Computed values

We ran PET-OMat-S (machine-learned potential) on a (010)-oriented monoclinic InAl₃Sb₄ surface (Cm) (6.6 Å thick) and found that its surface formation energy is 0.49 J/m^2. We ran SevenNet-l3i5+D3(BJ) (machine-learned potential) on Rb2LiRhBr6 (P-3m1) and found that its elastic stiffness coefficient c44 is 0.98 GPa, its Poisson's ratio (Voigt–Reuss–Hill average) is 0.369, its longitudinal sound velocity vl (polycrystalline) is 2.174 km/s, its vt (polycrystal) is 0.990 km/s and its Debye temperature from elastic constants is 108.3 K. When tetragonal Zn₄Se₂STe (I4̄2m) is calculated with GGA-PBEsol, the E_form is -0.62 eV per atom. We ran vdW-DF-cx on the (100) surface of Y2VAsO8 (I-4m2) (10.6 Å film) (remark: doubtful: it includes the strain energy of another functional's geometry) and found that its surface formation energy is 0.74 J/m^2. We ran GGA-PBEsol on a (112̄0)-oriented trigonal NiAuIn₂ surface (P3̄m1) (4.2 Å thick) and found that its surface formation energy is 1.04 J/m^2. We ran GGA-PBEsol on In replacing Mg (InMg) in tetragonal MgCo₂B₂ (I4/mmm) (1 out of 5) and found that its DOS near EF (about ±0.4 eV) is 0.282 states/eV per atom. When a neutral missing S atom (VS) (site 5 of 5) in trigonal Cd₂Zn₆S₅Se₃ (P3m1) (48-atom supercell, referenced to the pure elements) is calculated with PBEsol+D3 (remark: doubtful: it includes the strain energy of another functional's geometry), the formation energy is 4.43 eV. We ran GGA-PBEsol on vanadium replacing Mo (site 1 of 2) in tetragonal gadolinium molybdate (1 out of 6) and found that its total magnetic moment per cell is 27 μB and its maximum local spin moment is 6.849 μB. We ran PBEsol+D3 on Sb substituting for Si in Ga2SiS (I-42d) (10% Sb) and found that its computed widest band gap in the vicinity of the Fermi level is 1.313 eV and its computed HOMO-LUMO gap is 0.000 eV. When a (112̄0)-oriented rhombohedral Cd₃Zn₂S₂Se₃ surface (R3m) (6.1 Å thick) is calculated with HSE06 hybrid DFT, the surface formation energy is 0.34 J/m^2. When a (100)-oriented tetragonal ZrPd₃ surface (I4/mmm) (5.9 Å thick) is calculated with r2SCAN meta-GGA, the DOS near EF (about ±0.2 eV) is 0.688 states/eV per atom. We ran PET-OMat-S (machine-learned potential) on orthorhombic SrNi₅P₂ (Immm) and found that its bulk modulus K is 111 GPa. Experiment gives Zn0.75Mg0.25S (alloy, P63mc) a band gap of 3.95 eV (film, 300 K, optical transmission). We ran DSH on orthorhombic MgZn₃S₄ (Pmm2) and found that its computed widest band gap in the vicinity of the Fermi level is 4.101 eV and its computed HOMO-LUMO gap is 4.101 eV. We ran PET-MAD-S 1.6 (machine-learned potential) on Pb replacing Si (PbSi) in CsCl-type iron monosilicide (1 out of 16) and found that its substitutional energy is 5.21 eV. When Bi replacing Sn (BiSn) in trigonal Zr₆PdSn₂ (P31m) (1 out of 6) is calculated with r2SCAN+SOC (remark: doubtful: it includes the strain energy of another functional's geometry), the substitutional energy is 0.35 eV. We ran r2SCAN+SOC on orthorhombic Ca₂Au₄AgAl₃ (C222) and found that its DOS near EF (about ±0.4 eV) is 0.393 states/eV per atom. When a (100)-oriented tetragonal Cs₂TeCl₄Br₂ surface (I4/mmm) (7.5 Å thick) is calculated with r2SCAN meta-GGA, the VBM depth below vacuum is 6.59 eV. We ran r2SCAN meta-GGA on a (100)-oriented tetragonal YCu₂Si₂ surface (I4/mmm) (3.9 Å thick) and found that its computed band gap is 0.00 eV. We ran r2SCAN meta-GGA on a neutral missing Ge atom (VGe) (site 2 of 5) in monoclinic Ge₅Si₁₁ (Cm) (32-atom host supercell) and found that its average nearest-neighbor outward relaxation at the defect site is -0.078 Å and its largest displacement of a host atom is 0.292 Å. We ran DFT-LDA on a (100)-oriented tetragonal LaIrSbO surface (P4/nmm) (6.3 Å thick) (remark: doubtful: it includes the strain energy of another functional's geometry) and found that its surface formation energy is 1.30 J/m^2. When a neutral missing Y atom (VY) (next to 4 Bi and 2 Se) in tetragonal Y₅Bi₄Se (I4/m) (30-atom supercell, referenced to the pure elements) is calculated with r2SCAN+SOC (remark: doubtful: it includes the strain energy of another functional's geometry), the formation energy is 2.21 eV. When the (001) surface of Pb2RuBiO6 (P21/c) (16.6 Å film) is calculated with HSE06 hybrid DFT (remark: not the ground state), the electron affinity is 3.76 eV. When TiVC (R3m) is calculated with OFR2, the DOS near EF (about ±0.2 eV) is 0.875 states/eV per atom and the average vF is 2.676 10⁵ m/s. We ran AM05 on a neutral missing B atom (VB) in monoclinic Ba₂SrB₂O₆ (C2/m) (33-atom supercell, referenced to the pure elements) (remark: doubtful: it includes the strain energy of another functional's geometry) and found that its formation energy is 10.56 eV.